Q: What does SevenNet-0 (machine-learned potential) give for OsRu₈As₆ (R3̄)?
A: The volume is 15.8 Å³/atom.

Task: estimate the PET-MAD-S 1.6 (machine-learned potential) result for Pd₆Ag₇Hg (C2).
Answer: volume 16.5 Å³/atom

Q: What does HSE06+D3(BJ) give for HfTaSe (P4/nmm)?
A: The volume is 18.5 Å³/atom.

Task: estimate the MACE-MPA-0 (machine-learned potential) result for SiC (Amm2).
Answer: volume 11.0 Å³/atom
In the lab, SiC (R3m) shows a volume of 10.35 Å³/atom (diffraction).

Q: What does HSE06 give for TaCuZn₂ (Cmmm)?
A: The volume is 14.5 Å³/atom.

Task: estimate the PBEsol result for In4PAs2Sb (I-42m).
Answer: volume 28.9 Å³/atom

Task: estimate the r2SCAN result for Sr₂PbSnO₆ (P2₁/c).
Answer: volume 14.0 Å³/atom

Q: What does vdW-DF give for MoCl₄ (C2/m)?
A: The volume is 25.4 Å³/atom.

Q: What does PBEsol give for HfMoN₂ (P6̄m2)?
A: The volume is 10.7 Å³/atom.

Task: estimate the r²SCAN+rVV10 result for NbPt₂Se₂STe₃ (Cm).
Answer: volume 24.7 Å³/atom

Task: estimate the r2SCAN result for In₄Al₄AsP₅Sb₂ (P1).
Answer: volume 25.2 Å³/atom

Task: estimate the TM result for Sr₂AgSbO₆ (I4/m).
Answer: volume 13.5 Å³/atom

Q: What does PBEsol give for CoNi₅ (P2/m)?
A: The volume is 10.4 Å³/atom.

Q: What does PET-OMat-S (machine-learned potential) give for FeCo₂Ni₄ (Cm)?
A: The volume is 10.9 Å³/atom.

Q: What does PET-OMat-S (machine-learned potential) give for Rh₄Ni₃Ge (I4/mmm)?
A: The volume is 12.9 Å³/atom.

Task: estimate the r2SCAN result for ZrHf₃TaCo (Imm2) (remark: doubtful).
Answer: volume 19.8 Å³/atom